{"compound": "CrOCl (chromium(III) oxychloride)", "space_group": "Pmmn, #59", "expt.": "band gap = 2.8 eV", "method": "HSE06+D3", "theoretical bandgap energy [eV]": 3.34}
{"compound": "Ti2AlC MAX phase", "space_group": "P63/mmc", "method": "B3LYP", "V/N [Å³/atom]": 14.0}
{"compound": "orthorhombic strontium plumbate", "space_group": "Pnma, #62", "expt.": "band gap = 1.76 eV (optical)", "method": "B3LYP", "theoretical bandgap energy [eV]": 1.65}
{"compound": "half-Heusler HfPtSn", "expt.": "volume = 20.94 Å³/atom (diffraction)", "method": "revPBE+D3", "V/N [Å³/atom]": 20.9}
{"compound": "olivine-type lithium nickel phosphate", "expt.": "optical gap = 5.1 eV (powder, main absorption edge in diffuse reflectance)", "method": "PBE+D3", "remark": "D3 may have made this false", "theoretical E_g^dir [eV]": 1.52}
{"compound": "rock-salt RbI", "space_group": "Fm-3m", "system": "on the r2SCAN+rVV10 structure", "expt.": "band gap = 6.37 eV", "method": "HSE06", "theoretical E_g^dir [eV]": 4.93}
{"compound": "Mo2S3 (molybdenum sesquisulfide)", "space_group": "P21/m, #11", "expt.": "formation enthalpy = -102 kcal/mol (298 K)", "method": "OFR2", "heat of formation [eV atom⁻¹]": -0.80}
{"compound": "δ-MoN", "space_group": "P63mc", "method": "r2SCAN", "cohesive energy per atom [eV atom⁻¹]": 5.71}
{"compound": "Ca4LaO(BO3)3 (lanthanum calcium oxyborate)", "space_group": "Cm, #8", "method": "vdW-DF3-opt2", "K_0 [GPa]": 100}
{"compound": "rock-salt ytterbium monosulfide", "expt.": "zone-centre TO phonon = 203 cm⁻¹ (77 K, IR)", "method": "BEEF-vdW", "TO phonon wavenumber at the Brillouin zone centre [cm⁻¹]": 194}
{"compound": "K2CuIn3Se6", "space_group": "C2/c, #15", "method": "AM05", "theoretical E_g^dir [eV]": 0.77}
{"compound": "spinel cadmium chromium selenide", "space_group": "Fd-3m, #227", "method": "optB86b-vdW", "m_spin(Cr) [μ_B]": 2.86}
{"compound": "cubic barium stannate", "expt.": "a = 4.123 Å (powder X-ray diffraction)", "method": "revPBE+D3", "lattice constant a [Å]": 4.153}
{"compound": "BeTe", "space_group": "F-43m", "expt.": "BeTe (F-43m): C11 = 89 GPa (film, Raman frequencies of folded acoustic phonons)", "method": "r2SCAN", "orientation-averaged shear modulus G [GPa]": 42.4, "C11 [GPa]": 100, "C12 [GPa]": 38.1, "C13 [GPa]": 38.1, "C33 [GPa]": 100, "C44 [GPa]": 52.0}
{"compound": "CuAlTe2 (copper aluminum ditelluride)", "space_group": "I-42d, #122", "method": "SCAN", "V/N [Å³/atom]": 27.1}
{"compound": "tongbaite (chrome carbide)", "method": "vdW-DF2", "magnetic moment per atom [μB per atom]": 0.00}
{"compound": "InAs (indium arsenide)", "expt.": "formation enthalpy = -58.6 kJ/mol (298 K)", "method": "rev-vdW-DF2", "heat of formation [eV atom⁻¹]": -0.21}
{"compound": "hcp cadmium", "expt.": "bulk modulus = 46.7 GPa (hcp)", "method": "r2SCAN+D4, Reuss's bound, as under hydrostatic pressure", "K_0 [GPa]": 42}
{"compound": "chrysoberyl (beryllium aluminate)", "expt.": "a = 9.396, b = 5.471, c = 4.424 Å (298 K, diffraction, on the paper's own axes)", "method": "PBEsol", "lattice constant a [Å]": 9.426, "b-axis length [Å]": 5.488, "length of lattice vector c [Å]": 4.437}
{"compound": "post-perovskite calcium iridate", "expt.": "saturation moment per atom = 0.008 μB (polycrystal, 5 K, SQUID magnetometry)", "method": "vdW-DF2", "remark": "in its own antiferromagnetic order", "magnetic moment per atom [μB per atom]": 0.00}
{"compound": "lawrencite (FeCl2)", "space_group": "R-3m", "expt.": "formation enthalpy = -342 kJ/mol (trigonal)", "method": "r2SCANh", "heat of formation [eV atom⁻¹]": -1.29}
{"compound": "In4Te3 (tetraindium tritelluride)", "space_group": "Pnnm, #58", "expt.": "a = 12.749 Å (single crystal, single-crystal X-ray diffraction, on the paper's own axes)", "method": "vdW-DF3-opt2", "lattice constant a [Å]": 12.858, "b-axis length [Å]": 15.643, "length of lattice vector c [Å]": 4.495}
{"compound": "K2AgIn3Se6", "space_group": "C2/c, #15", "method": "PBE0", "theoretical bandgap energy [eV]": 2.73}
{"compound": "orthorhombic yttrium orthoferrite", "method": "r2SCAN+rVV10", "heat of formation [eV atom⁻¹]": -2.87}
{"compound": "fluorite-type lanthanum dihydride", "expt.": "volume = 15.00 Å³/atom (diffraction)", "method": "BLYP", "V/N [Å³/atom]": 15.7}
{"compound": "CrAs (chromium arsenide)", "space_group": "Pnma, #62", "method": "vdW-DF2", "orientation-averaged shear modulus G [GPa]": 53.9, "orientation-averaged Young's modulus [GPa]": 132, "orientation-averaged Poisson's ratio": 0.225, "C11 [GPa]": 147, "C12 [GPa]": 49.4, "C13 [GPa]": 54.8}
{"compound": "InF3", "space_group": "R-3c", "expt.": "a = 5.41, c = 14.377 Å (diffraction)", "method": "AM05", "lattice constant a [Å]": 5.585, "length of lattice vector c [Å]": 14.399}
{"compound": "AgInTe2 (silver indium telluride)", "space_group": "I-42d, #122", "system": "r2SCAN+rVV10 optimized structure", "expt.": "smallest direct gap = 1.12 eV (300 K, absorption)", "method": "TASK", "theoretical E_g^dir [eV]": 1.07}
{"compound": "AlB2-type HfB2", "space_group": "P6/mmm", "method": "HSE06", "C33 [GPa]": 479, "C44 [GPa]": 279, "C66 [GPa]": 288}
{"compound": "TiOCl (titanium(III) oxychloride)", "space_group": "Pmmn, #59", "method": "vdW-DF3-opt2", "C33 [GPa]": 32.4, "C44 [GPa]": 17.2, "C66 [GPa]": 45.1}
{"compound": "TlCuSe2", "space_group": "I-42d", "expt.": "volume = 24.81 Å³/atom (diffraction)", "method": "OFR2", "V/N [Å³/atom]": 25.1}
{"compound": "alpha-nickel(II) sulfide", "space_group": "P63/mmc, #194", "method": "HSEsol", "C33 [GPa]": 195, "C44 [GPa]": 53.9, "C66 [GPa]": 60.4}